GGA-PBE predicts that SrPbCrNbO6 (space group F-43m) has a net magnetic moment μ of 0.30 μB/atom. GGA-PBEsol predicts that HfWTi₂O₈ (space group Imm2, no. 44) (-2.4% strain along the [010] axis, no transverse cell relaxation) has a net magnetic moment μ of 0.14 μB/atom. r²SCAN gives Bi₂RuFeO₆ (space group R3, no. 146) a net magnetic moment μ of 0.49 μB/atom. GGA-PBE predicts that HgMnS₂ (space group Cm, no. 8) (-2.4% isotropic strain within the (001) plane) has a net magnetic moment μ of 0.00 μB/atom. GGA-PBEsol gives CrFeIr₄Ge₂ (space group R3̄m, no. 166) a net magnetic moment μ of 0.86 μB/atom. GGA-PBE gives V2Ni2Pb (space group Pmc21) a net magnetic moment μ of 0.00 μB/atom. B3LYP predicts that NiWO4 (space group P2/c) (+3% uniaxial strain along [100], other dimensions held) (remark: not the ground state) has a net magnetic moment μ of 0.33 μB/atom. In the lab, unstrained Fe3Si (D0_3, Fm-3m) shows a saturation moment per atom of 1.27 μB (6.5 K, bulk, prepared at 800 C). PW91 gives Fe₃Si (space group Pm3̄n, no. 223) (fixed V₃Si cell) a net magnetic moment μ of 1.76 μB/atom. r²SCAN gives CsMn₂Ta₃O₁₀ (space group P4/mmm, no. 123) a net magnetic moment μ of 0.62 μB/atom. GGA-PBEsol gives Pb₄FeRuTa₂O₁₂ (space group I4/mmm, no. 139) a net magnetic moment μ of 0.30 μB/atom. GGA-PBEsol predicts that MnSiN₂ (space group Cm, no. 8) ([001] axis strained uniaxially by -4.5%) has a net magnetic moment μ of 0.00 μB/atom. DFT-LDA predicts that NbIrCoNi (space group Pmmm) has a net magnetic moment μ of 0.09 μB/atom. Measurements on unstrained FeCoPtNi (alloy, Fm-3m) find a saturation moment per atom of 1.452 μB (50 K, isothermal magnetization). optB88-vdW gives FeCoPtNi (space group Pmmm, no. 47) (+1.6% isotropic strain within the (010) plane) a net magnetic moment μ of 1.40 μB/atom. PBE+U gives GdZnTl (space group P6₃/mmc, no. 194) (+1.6% (0001) biaxial strain, out-of-plane dimension fixed) a net magnetic moment μ of 2.50 μB/atom. vdW-DF2 predicts that CrFeCl₄ (space group Cm, no. 8) has a net magnetic moment μ of 1.32 μB/atom. GGA-PBEsol gives CuV₂Se₄ (space group Fd3̄m, no. 227) (fixed CuCr₂Se₄ cell) a net magnetic moment μ of 0.42 μB/atom.